Simulation summary

We ran r²SCAN+rVV10 on perovskite NaOsO3 and found that its mass per unit volume is 8.11 g/cm^3, its ΔE vs. competing phases is 9 meV atom⁻¹ and its cohesive energy per atom is 5.13 eV atom⁻¹.

We ran r2SCAN on tetragonal MnSiN2 (P41212) and found that its stabilization energy of the best altermagnetic state over the best non-altermagnetic state is 23.3 meV per magnetic atom.

We ran r2SCAN on monoclinic MnNi5Cu3Zn (Cm) and found that its enthalpy of formation is -0.07 eV atom⁻¹.

When orthorhombic Sc2NiAs (Pnma) is calculated with r2SCAN, the enthalpy of formation is -0.95 eV atom⁻¹.

We ran r²SCAN+rVV10 on SrLaZnInSe5 (Cmc21) and found that its bulk modulus B_0 is 60 GPa.

We ran PBE on tetragonal RbMnSe2 (I-4m2) and found that its maximum on-site magnetic moment is 3.64 μB, its net magnetization is 0.41 T, its magnitude of the spin polarisation P at the Fermi energy is 100 % and its lowest energy among non-FM spin configurations, referenced to FM is 30 meV per magnetic atom.

When B2CO5 (C2) (no spin) is calculated with PBE, the enthalpy of formation is -1.81 eV atom⁻¹.

We ran r²SCAN+rVV10 on NaCrCl3 (Pnma) and found that its net magnetic moment μ is 0.80 μB per atom.

We ran r2SCAN on TiFeCoAl (F-43m) and found that its mass per unit volume is 6.59 g/cm^3, its ΔE vs. competing phases is -21 meV atom⁻¹ and its cohesive energy per atom is 4.88 eV atom⁻¹.

As measured, Ba3(BO3)As (P63/mmc) has a volume of 22.50 Å³/atom (diffraction). We ran r²SCAN+rVV10 on hexagonal Ba3(BO3)As (P63/mmc) and found that its atomic volume is 22.7 Å3/atom.

In experiments on Al0.5In0.5P (alloy, F-43m), the smallest direct gap is 2.61 eV (film, 6e+17 carriers per cm³, p-type cladding layer in laser structure, photoreflectance). We ran HSE06 on tetragonal InAlP2 (P-4m2) and found that its calculated bandgap is 2.26 eV.

When ZrVSi (P4/nmm) is calculated with r2SCAN, the shear modulus G is 78 GPa and the modulus of elasticity is 202 GPa.